* Ag2C2N2SeS (space group Pm): HSE06 calculated smallest direct gap 3.488 eV, hole mass (harmonic mean over directions) 0.608 m_e
* intermetallic Fe3CoPdCu (space group P3m1): PET-OMat-S (machine-learned potential) formation energy 0.06 eV/atom
* Mg2Mn2S3Se (space group C2/m): HLE17 largest spin moment on one atom 4.455 μB
* magnesium zinc mercury telluride (MgZnHg4Te6) (space group Cm): PET-OMat-S+D3(BJ) (machine-learned potential) shear modulus (Hill average) 13.97 GPa, Young's modulus (Hill average) 37.50 GPa, Poisson's ratio (Hill average) 0.343, longitudinal speed of sound in a polycrystal 2.917 km/s, transverse speed of sound in a polycrystal 1.428 km/s, elastic Debye temperature 148.1 K
* hexagonal CdS, uniaxially strained by +0.5% along [1-100]: PBEsol electron effective mass 0.12 m_e [experiment: unstrained CdS (wurtzite, P63mc): electron mass 0.208 m_e]
* vanadium sulfide (VS2), 2D slab: PBEsol work function 5.51 eV
* Hg3Zn2S5 (space group I-4m2): MACE-MPA-0 (machine-learned potential) (remark: without LO-TO splitting) highest zone-center phonon 276 cm-1
* intermetallic SrMgAl3 (space group I-4m2): HISS lowest optical phonon at the zone centre (negative if imaginary) 121.2 cm⁻¹
* intermetallic Ni2Pd2Sn3 (space group Amm2): PET-OMat-S (machine-learned potential) volume 18.2 Å³/atom
* alpha-CdP2, +2% (100) biaxial strain: HSE06 lattice constant a 9.781 Å, lattice constant b 5.547 Å, lattice constant c 5.304 Å, density 4.024 g/cm³, mean distance to the nearest neighbour 2.306 Å, shortest distance from Cd to its first shell of neighbours 2.572 Å [experiment: CdP2 (Pna21): a = 9.9, b = 5.408, c = 5.171 Å (diffraction, on the paper's own axes); unstrained CdP2 (α, Pna21): density 4.18 g/cm³ (single crystal, X-ray)]
* intermetallic VMoCo8 (space group P4/m): r²SCAN (remark: doubtful) bulk modulus 200 GPa
* intermetallic FeCo5 (space group Cmmm): HISS volume 12.0 Å³/atom
* B7N5P2 (space group R3m), +1.5% (11-20) biaxial strain: BEEF-vdW density of states within about 0.4 eV of the Fermi level 0.052 states/eV per atom
* intermetallic TiNbMo5 (space group Fmm2), uniaxially strained by -1% along [010]: MACE-MPA-0 (machine-learned potential) volume 16.1 Å³/atom
* intermetallic Co2Ni3Cu2Al7 (space group Amm2): MACE-MPA-0 (machine-learned potential) bulk modulus 165 GPa
* molybdenum chromium aluminum carbide (Mo3CrAl2C2) (space group P3m1), shear strain of +4.5% between the [1-100] and [11-20] directions: PBEsol density of states within about 0.2 eV of the Fermi level 0.671 states/eV per atom, energy relative to the unstrained cell 10.48 meV/atom, shear stress 5.775 GPa
* intermetallic Zr8Pt4Zn3Hg (space group Immm), +3% (001) biaxial strain: r²SCAN longest distance from Pt to its first shell of neighbours 3.287 Å, strain normal to the (001) plane -3.193 %
* elpasolite Cs2NaYbCl6, +1.2% (001) biaxial strain: PBEsol (remark: doubtful) hole mass (harmonic mean over directions) 1.754 m_e
* V6PdSn (space group P3): PET-OMAD-S (machine-learned potential) elastic constant C44 73.73 GPa, Poisson's ratio (Hill average) 0.347, longitudinal speed of sound in a polycrystal 5.797 km/s, transverse speed of sound in a polycrystal 2.807 km/s, elastic Debye temperature 389.4 K
* calcium hydride (CaH2) (space group P42/mnm): PBEsol volume 15.2 Å³/atom [experiment: CaH2 (Pnma): volume 12.23 Å³/atom (293 K, diffraction)]
* lithium chromium bromide (Li2CrBr4) (space group C2/m), +0.8% (010) biaxial strain: HSE06 volume 24.4 Å³/atom
* Sc2GeBr2 (space group R-3m): TM calculated band gap 0.00 eV
* BaRuO4 (space group I41/amd), on the lattice of CaRuO4: HSE06 mean distance to the nearest neighbour 1.836 Å, mean distance from the Ba site to its 8 nearest neighbours 2.508 Å
* Sn6GeSi3 (space group R3m), -1.5% (0001) biaxial strain: r²SCAN lattice constant a 4.274 Å, lattice constant c 53.95 Å, density 5.074 g/cm³, mean distance to the nearest neighbour 2.597 Å, shortest distance from Si to its first shell of neighbours 2.406 Å, longest distance from Si to its first shell of neighbours 2.617 Å
* intermetallic MnFeZn4 (space group Immm), shear strain of +2.25% between the [100] and [001] directions: PBEsol mean distance to the nearest neighbour 2.459 Å, shortest distance from Zn to its first shell of neighbours 2.377 Å, longest distance from Zn to its first shell of neighbours 2.748 Å
* C2N2 (space group Pbca), -1% (001) biaxial strain: HSEsol calculated band gap 6.24 eV
* intermetallic Ta2Nb9 (space group C2/m): SCAN+rVV10 density of states within about 0.4 eV of the Fermi level 1.382 states/eV per atom
* molybdenum chromium palladium nitride (Mo2CrPdN) (space group P4/mmm): PBEsol magnetic moment 0.10 μB/atom
* Sr4PBr5 (space group C2/m): DD-r²SCANH calculated smallest direct gap 3.873 eV
* intermetallic TaMo6Cr (space group C2/m), Cmmm atomic arrangement: PBEsol density of states within about 0.4 eV of the Fermi level 0.607 states/eV per atom
* V2CS (space group P63/mmc): HSE06 lowest optical phonon at the zone centre (negative if imaginary) 122.0 cm⁻¹
* rubidium zinc tin telluride (Rb2ZnSnTe4) (space group I-42m): HSE06 volume 36.3 Å³/atom